Calculated properties

When AgHg12Cd11O24 (C2/m) is calculated with r²SCANh (remark: the magnetic order is undecided), the site magnetic moment (max.) is 0.47 μB and the magnetisation μ0M is 0.02 T. When the (0001) surface of DyPt2In (P63/mmc) is calculated with DFT (r2SCAN), the specific surface energy is 1.33 J/m^2. When orthorhombic Ta₃Ru₃Pt₂ (Pmmm, orthorhombic) is calculated with DFT (r2SCAN), the formation enthalpy is -0.53 eV/atom. We ran DFT (r2SCAN) on orthorhombic Hf₂ZnAl₅ (Pbam, orthorhombic) and found that its root mean square Fermi velocity is 7.78 10⁵ m/s, its ωp,a is 5.40 eV, its Drude plasma frequency for E ∥ b is 5.26 eV and its unscreened plasma frequency along c is 5.26 eV. When tetragonal CaRh₂Si₂ (I4/mmm, tetragonal) is calculated with DFT (r2SCAN), the formation enthalpy is -1.05 eV/atom. We ran DFT (r2SCAN) on the (150) orthorhombic Zr₃SnN surface (Cmcm, orthorhombic) and found that its specific surface energy is 1.69 J/m^2. When ilmenite-type ZnSnO₃ (R-3, rhombohedral) (ion: H, by: interstitial, directions: 1) is calculated with HSE06 (on a learned potential's structures, which DFT didn't relax again where its forces were small, with any size correction from that potential's own relaxations, and in HSE06's lattice), the HSE06 migration barrier of interstitial H along the lowest-energy path is 0.661 eV. When rhombohedral ScGa(BO₃)₂ (R-3, rhombohedral) is calculated with r²SCAN+rVV10, the shear modulus μ is 102 GPa and the modulus of elasticity is 261 GPa. We ran r²SCAN+rVV10 on InSbSe (Pm) and found that its crystal density is 5.22 g/cc, its decomposition energy (negative if stable) is 28 meV per atom and its cohesive energy is 3.11 eV/atom. We ran r²SCAN+rVV10 on the (100) orthorhombic Sc₂Te₃ surface (Fddd, orthorhombic) and found that its ionization potential is 5.20 eV. When Hf6N5 (C2/m) is calculated with DFT (r2SCAN), the crystal density is 13.67 g/cc, the decomposition energy (negative if stable) is 36 meV per atom, the cohesive energy is 7.39 eV/atom and the N(EF) is 0.33 per eV per atom. When tetragonal Mg₂ZrCu (I4/mmm, tetragonal) is calculated with DFT (r2SCAN), the formation enthalpy is -0.08 eV/atom. We ran HSE06+D3 on MnGe2Se4 (C2/m) and found that its formation enthalpy is -0.49 eV/atom. When the (100) NdFeO₃ perovskite surface is calculated with DFT (r2SCAN), the specific surface energy is 1.24 J/m^2. We ran DFT (r2SCAN) on La4Ag3Ga (P4/mmm) and found that its V/N is 27.5 Å3/atom. When Li8TaNb7O24 (R3) is calculated with DFT (r2SCAN), the B0 is 91 GPa. When monoclinic HfTeSe₄ (P2/m, monoclinic) is calculated with vdW-DF-cx, the magnetization M is 0.00 μB per atom. When PX-phase PbTiO₃ is calculated with DFT (r2SCAN), the crystal density is 6.84 g/cc, the decomposition energy (negative if stable) is 5 meV per atom and the cohesive energy is 5.74 eV/atom. When PbTiO3 (macedonite, tetragonal, P4mm) is measured, the density is 7.82 g/cm³ (natural mineral). When orthorhombic SnTe (Pnma, orthorhombic) is calculated with G0W0 with spin-orbit coupling, the calculated Eg is 0.53 eV. Experiment gives SnTe (Fm-3m) a band gap of 0.2 eV. When rhombohedral ScZr₃₀Sn₁₈Si₅ (R-3m, rhombohedral) is calculated with DFT (r2SCAN), the calculated Eg is 0.00 eV. When orthorhombic Sr₂Zn₃O₅ (Immm, orthorhombic) is calculated with hybrid DFT (HSE06), the formation enthalpy is -1.94 eV/atom. We ran DFT (r2SCAN) on the (131) surface of ThAuAl2 (Cmcm) and found that its specific surface energy is 1.20 J/m^2. We ran DFT (r2SCAN) on rhombohedral CaHfN₂ (R-3m, rhombohedral) and found that its elongation of the equilibrium crystal habit is 1.04, its Wulff shape flatness is 1, its Wulff area fraction of the main facet family is 100 %, its Wulff-averaged surface energy is 1.12 J/m^2, its formation energy of a 5-nanometer particle is -1.683 eV/atom and its Wulff crystal sphericity is 0.81. When Ti6CN2 (P42/mnm) (double counting: fixed, kelvin: 600) is calculated with r²SCAN+DMFT at 600 K with a fixed double counting (remark: with mostly assumed scattering), the electronic contribution to the thermal conductivity of the paramagnetic phase at 600 K (DMFT) is 24.6 W/mK. We ran hybrid DFT (HSE06) on orthorhombic CaRh₂O₄ (Pnma, orthorhombic) and found that its magnetization M is 0.00 μB per atom. We ran RPBE on the (130) post-perovskite CaIrO₃ surface and found that its O adsorption energy (RPBE) is 1.01 eV, its Cl adsorption energy (RPBE) is -0.84 eV and its RPBE adsorption energy difference E_ads(O) − E_ads(Cl) is 1.85 eV. When Ag8CdAl2 (C2/m) is calculated with DFT (r2SCAN), the V/N is 17.1 Å3/atom. We ran DFT (r2SCAN) on orthorhombic TbCuSi₂ (Cmcm, orthorhombic) and found that its shear modulus μ is 72 GPa and its modulus of elasticity is 179 GPa. We ran hybrid DFT (HSE06) on tetragonal ordered AlAs₀.₅P₀.₅ (P-4m2, tetragonal) and found that its calculated smallest direct band-gap energy Eg,dir is 2.12 eV and its calculated fundamental gap including spin–orbit effects is 1.83 eV. When tetragonal Zn₂SnSiP₄ (I-4, tetragonal) is calculated with a fit to the RPA's screening (on r²SCAN's bands), the inverse screening length is 1.24 Å⁻¹. We ran DFT (r2SCAN) on the (111) orthorhombic ThNi₅Si₃ surface (Cmcm, orthorhombic) (spin-restricted) and found that its specific surface energy is 2.10 J/m^2. We ran rev-vdW-DF2 on TlBiO3 (Pna21) and found that its crystal density is 9.93 g/cc and its decomposition energy (negative if stable) is 19 meV per atom.